Bi3AsSe3 (space group P21/m, #11) was studied in r2SCAN+rVV10, where its enthalpy of formation equals -0.3 eV per atom.

CuCd2GaS4 (space group I-42m, #121) was studied in r2SCAN meta-GGA, where its magnetization M equals 0.0 μB per atom.

AuSn2 (space group Pa-3, #205) was studied in r2SCAN+rVV10, where its magnetization M equals 0.0 μB per atom.

The (110) face of Sc2ZrO (space group Cmmm, #65) was studied in r2SCAN+rVV10, where its work function Φ equals 3.6 eV.

Within r2SCAN meta-GGA, the (110) face of Sc2IrO6 (space group P42/mnm, #136) is found to have a work function Φ of 6.5 eV.

Within DFT (PBEsol), InZr4N3 (space group P63/mmc, #194) is found to have a magnetization M of 0.0 μB per atom.

The (101) face of Hf4GaP (space group P4/mcc, #124) was studied in r2SCAN+rVV10, where its surface energy equals 2.3 J/m².

Ti4CO (space group Imma, #74) was studied in r2SCAN meta-GGA, where its calculated E_gap equals 0.0 eV.

Within derived from a search for surface states (r2SCAN), Mg6TiO8 (space group Fm-3m, #225) is found to have a bulk bandgap retention at the surface with a semilocal functional of 89 %.

Experimentally, TlInS2 (C2/c) has an electronic permittivity of 6.55 (in the basal plane, 300 K, Wemple-DiDomenico fit to the visible and near-infrared index). TlSe-type thallium indium sulfide was studied in r2SCAN meta-GGA, where its electronic part of the relative permittivity at the r²SCAN level equals 6.89.

CeNi2Si2 (space group I4/mmm, #139) was studied in r2SCAN meta-GGA, where its shear elastic modulus equals 72 GPa and its E-modulus equals 184 GPa.

Within r2SCAN+rVV10, the (001) face of TaRhTe4 (space group Pmn21, #31) is found to have a surface energy of 0.2 J/m².

Within the RPA on formation and cohesion (on r2SCAN's orbitals), Nb3Bi (space group Pm-3n) is found to have a RPA formation energy of -0.10 eV per atom and an atomisation energy per atom within the random phase approximation (RPA) of 5.95 eV per atom.

Within r2SCAN meta-GGA, Er3CuAl3Ge2 (space group P-62m, #189) (remark: 4f moments left out) is found to have a magnetization M of 0.0 μB per atom.

Within r2SCAN meta-GGA, Cd2Si2AsP3 (space group C2) is found to have a cell volume per atom of 22 Å^3/atom.

Within HSE06 hybrid DFT, KLa5Se8 (space group I-4) is found to have a calculated E_gap of 2.5 eV.

Ba2Zn6Si3 (space group P-62m, #189) was studied in r2SCAN meta-GGA, where its enthalpy of formation equals -0.3 eV per atom.

Within r2SCAN+rVV10, Reuss's bound at 300 K, BiSc3Te2 (space group Immm, #71) is found to have a r2SCAN Reuss-averaged bulk modulus at 300 K of 64.0 GPa.

Within r2SCAN meta-GGA, the (210) surface of Ti2AgBe2 (space group P4/mbm) is found to have a work function Φ of 4.5 eV.

Li4As2O7 (space group P-1) was studied in r2SCAN meta-GGA, where its bulk elastic modulus equals 52 GPa.

Within r2SCAN meta-GGA, Ti6GaSb (space group Amm2, #38) is found to have a shear elastic modulus of 53 GPa and an E-modulus of 139 GPa.

Mg3CuZn2Sn3 (space group P3m1, #156) was studied in r2SCAN meta-GGA, where its calculated E_gap equals 0.0 eV.

Within r2SCAN meta-GGA, the (20-1) surface of Ba8La15TiO32 (space group C2/m) is found to have a surface energy of 0.8 J/m².

The (10-12) face of YNbN2 (space group P63/mmc, #194) was studied in r2SCAN meta-GGA, where its work function Φ equals 3.5 eV.